Calculations on a two-dimensional (2D) nanosheet of ZrSSe (bilayer, 0° twist, S atop Se) with LDA yield a calculated E_g^dir of 1.032 eV. With RPBE, we obtain for Cu2OS (P-4m2) (remark: doubtful: it includes the strain energy of another functional's geometry) a formation enthalpy of -0.2 eV atom⁻¹. Calculations on tetragonal ordered Cd0.5Zn0.5Se0.5S0.5 (P-4m2, #115) (2/2 SL) with HSE06@PBE yield a calculated band gap of 1.9 eV. In experiments on Cd0.5Zn0.5Se0.5S0.5 (wurtzite, P63mc), the band gap is 2.45 eV (film, 300 K, optical transmission). Calculations on a sheet of InTe (two layers, turned 180°, Te over a hollow) with HSE06 yield a calculated E_g^dir of 1.586 eV. With r²SCAN+rVV10, we obtain for L12 Ni3Ge (Pm-3m) (remark: doubtful) a DOS within ~0.4 eV of E_F of 0.577 states/eV per atom. Calculations on trigonal ordered Y2Al0.5Ga0.5N3 (P-3m1, #164) (2/2 SL) with PBEsol yield a calculated band gap of 0.6 eV. Calculations on tetragonal ordered HfSi0.5Ge0.5O4 (I-4, #82) with SevenNet-l3i5 (machine-learned potential) yield a bulk elastic modulus of 226 GPa. With rev-vdW-DF2, we obtain for hexagonal MgScAu6 (P-6m2, #187) (1/1 SL) a DOS within ~0.4 eV of E_F of 0.409 states/eV per atom. Calculations on trigonal ordered CdS0.5Se0.5 (P3m1, #156) with PBEsol yield a harmonic average of the effective mass of holes over crystal directions of 0.217 mₑ. With PBEsol0, we obtain for rhombohedral ordered In0.25Ga0.25Al0.5P (R3m, #160) (1/1 SL) a calculated band gap of 2.5 eV. Calculations on a sheet of ZrSeTe (two layers, turned 180°, Te over a hollow) with r2SCAN (remark: doubtful: the smearing may have much effect on the result) yield a VBM depth below vacuum of 5.6 eV. Calculations on monoclinic TiWV2O8 (P2, #3) (1/1 SL) with WC (remark: doubtful: it includes the strain energy of another functional's geometry) yield a formation enthalpy of -2.5 eV atom⁻¹. With HSE06@PBE, we obtain for a two-dimensional (2D) nanosheet of MoSe2 a calculated E_g^dir of 2.171 eV. Calculations on tetragonal NbW2CrAsP (P4mm, #99) (1/1 SL) with rev-vdW-DF2 yield a DOS within ~0.4 eV of E_F of 0.582 states/eV per atom. With SevenNet-0 (machine-learned potential), we obtain for rhombohedral Bi2FeRuO6 (R3, #146) (1/1 SL) a bulk elastic modulus of 84 GPa. With PBE, we obtain for orthorhombic PtNiGe2 (Pmn21, #31) a calculated band gap of 0.0 eV.